DFT results

formula & symmetry & method & remark & formation energy [eV per atom] & observed \\
\hline
SnGeSSe & Pm & rev-vdW-DF2 & - & -0.42 & - \\
rhombohedral Bi$_{2}$FeMnO$_{6}$ & R3 & SCAN & doubtful: it includes the strain energy of another functional's geometry & -1.53 & - \\
ZnCd5Te6 & P31m & PBEsol+D3 & doubtful: it includes the strain energy of another functional's geometry & -0.32 & - \\
trigonal AgLuP$_{2}$Zn & P3m1 & DFT (PBEsol) & - & -0.67 & - \\
Zn2SSe & Cm & DFT (PBEsol) & doubtful: it includes the strain energy of another functional's geometry & -0.73 & - \\
tetragonal Al$_{4}$Sr & I4/mmm & DFT (PBE) & doubtful: it includes the strain energy of another functional's geometry & -0.24 & - \\
monoclinic Ga$_{2}$La$_{4}$N$_{5}$ & C2/m & DFT (PBE) & - & -0.91 & - \\
rhombohedral Bi$_{2}$LiNaO$_{6}$ & R3 & r2SCAN meta-GGA & doubtful: it includes the strain energy of another functional's geometry & -1.29 & - \\
SrCa2Cr6Ge6 & Immm & DFT (PBE) & - & -0.19 & - \\
triclinic AsBiF$_{12}$Li$_{2}$ & P$\bar{1}$ & DFT (PBEsol) & - & -2.19 & - \\
Ta3WHfC5 & Imm2 & WC & doubtful: it includes the strain energy of another functional's geometry & -0.58 & - \\
rh-In$_{2}$O$_{3}$ & - & DFT (PBE) & - & -1.56 & formation enthalpy -925.92 kJ/mol (α, 298 K) \\
tetragonal CuO$_{2}$Sn & P4mm & PBE+D3(BJ) & - & -0.82 & - \\
rhombohedral GePd$_{4}$Si$_{3}$ & R3 & DFT (PBEsol) & doubtful: it includes the strain energy of another functional's geometry & -0.42 & - \\
orthorhombic LaZn$_{2}$ & Imma & DFT (PBEsol) & - & -0.35 & formation enthalpy -101.1 kJ/mol (powder, 298 K, solution calorimetry in liquid tin) \\
CdBeSeTe & P3m1 & DFT (PBE) & - & -0.48 & - \\